First-principles data

1. tetragonal Ti₂GaAgO₆ (P4/mmm, tetragonal): MACE-MPA-0 (machine-learned potential) volume 11.5 Å³ per atom
2. cubic strontium hafnate: optB88-vdW volume 14.1 Å³ per atom
3. Pb3CdTaP4 (P-43m), at 8 GPa: PBE volume 25.8 Å³ per atom
4. 2H-tin disulfide (P-3m1, trigonal): LDA volume 21.8 Å³ per atom
5. trigonal GaInNAs (P3m1, trigonal), biaxially strained by +2.4% in the (0001) plane: PBEsol volume 19.2 Å³ per atom
6. rhombohedral GeSi₂N₄ (R3m, rhombohedral), at 8 gigapascals: TPSS volume 8.6 Å³ per atom
7. rutile NiF2 (P42/mnm): PET-OMat-S (machine-learned potential) volume 11.5 Å³ per atom [measured: volume 11.11 Å³/atom (diffraction)]
8. tetragonal Ni₃Fe₂Mn (P4/mmm, tetragonal), biaxially strained by -0.5% in the (001) plane: PBE volume 11.2 Å³ per atom
9. orthorhombic Sn₂AsBr (Amm2, orthorhombic), -3% uniaxial deformation along [100]: rev-vdW-DF2 volume 27.4 Å³ per atom
10. WGeSi2O8 (C2/m): PBE volume 9.6 Å³ per atom
11. cubic WTa₃C₄ (Pm-3m, cubic): MACE-MPA-0 (machine-learned potential) volume 11.0 Å³ per atom
12. orthorhombic Al₄CuPt (Cmmm, orthorhombic), at 3 gigapascals: PET-MAD-S 1.6 (machine-learned potential) volume 16.2 Å³ per atom
13. α-gallium nitride, biaxially strained by +1% in the (0001) plane: LDA volume 11.4 Å³ per atom [measured: unstrained GaN (P63mc): volume 11.52 Å³/atom (diffraction)]
14. cubic perovskite calcium titanate, optimized from a Cmmm geometry: PBE volume 11.7 Å³ per atom [measured: CaTiO3 (Pnma): volume 11.18 Å³/atom (diffraction)]
15. Ga3P2As (Imm2): PET-OMAD-S+D3(BJ) (machine-learned potential) volume 20.3 Å³ per atom
16. trigonal GaAlCu₂O₄ (P312, trigonal): SevenNet-l3i5 (machine-learned potential) volume 10.8 Å³ per atom